Simulation summary

A Si-for-Rh substitution in Rh-Sn compound RhSn₂ in I4/mcm, tetragonal (1 in 8) was studied in PBEsol, where its average DOS within approximately ±0.4 eV of the Fermi level equals 0.429 states/eV per atom. the Ti-W-Pt-Al compound TiWPt₂Al₄ in Pmm2, orthorhombic was studied in LDA, where its average DOS within approximately ±0.4 eV of the Fermi level equals 0.570 states/eV per atom. trigonal rubidium hexafluorogermanate was studied in r²SCAN+D3(BJ), where its polycrystalline shear modulus in the Voigt-Reuss-Hill approximation equals 17.94 GPa, its modulus of elasticity (Hill average) equals 45.82 GPa, its C11 equals 65.33 GPa, its C12 equals 25.35 GPa, its C13 equals 19.96 GPa and its C33 equals 50.39 GPa. A sheet of SiBiTe3 in R-3 (1 layer) was studied in MS1, where its ionization potential equals 5.4 eV. Within PBEsol, barium antimonide (Ba₅Sb₄) in P2₁/c, monoclinic is found to have a cell parameter a of 9.865 Å, a length of lattice vector b of 9.006 Å and a lattice constant c of 8.966 Å. A neutral Hf vacancy defect (13-fold site) in Hf-Mn-Sn compound Hf₆MnSn₂ in P6̄2m, hexagonal (27-atom cell) was studied in HSE06, where its average DOS within approximately ±0.4 eV of the Fermi level equals 0.581 states/eV per atom. a (001)-oriented Pb₄Se₃Te surface in P2₁/m, monoclinic (10.1 Å film) was studied in BLYP (remark: doubtful: it includes the strain energy of another functional's geometry), where its surface energy equals 0.2 J/m². The (110) surface of FeCoNi in P4/mmm (5.2 Å film) was studied in optPBE-vdW, where its magnetization M equals 1.8 Bohr magnetons per atom. Within TM, a (010)-oriented barium zincate surface in Pna2₁, orthorhombic (11.0 Å film) is found to have a calculated minimum vertical band gap of 2.079 eV. Ba₆SbAsCl₂Br₄ in I4/mmm, tetragonal was studied in r2SCAN, where its formation energy per atom equals -2.2 eV atom⁻¹. Within PBEsol+DMFT, GaAlNiCoIr₂Hf₂ in I2₁2₁2₁, orthorhombic is found to have a calculated Eg of 0.0 eV. Within PBEsol0, Ga₃In₂BAs₆ in Pm, monoclinic is found to have a calculated Eg of 1.1 eV. A (111) slab of Cr-Ir compound CrIr₃ in Pm3̄m, cubic (8.7 Å film) was studied in PBEsol, where its surface energy equals 2.9 J/m². Within CHGNet 0.3.0 (machine-learned potential), terbium aluminum germanide (TbAl₂Ge₂) in P3̄m1, trigonal is found to have a mean atomic volume of 21 Å3/atom. Experiment gives it a volume of 20.72 Å³/atom (diffraction). Within LDA, a neutral Rb interstitial in rubidium lithium titanium chloride (Rb₂LiTiCl₆) in P3̄m1, trigonal (30-atom cell, from the pure elements) (remark: doubtful: it includes the strain energy of another functional's geometry) is found to have a ΔEf of -0.7 eV. Within PBEsol, an As-for-O substitution (next to 2 Ge and 1 Pd) in a sheet of Pd₂GeO₆ (1 in 30) (remark: doubtful) is found to have an E_vac − E_CBM of 6.5 eV.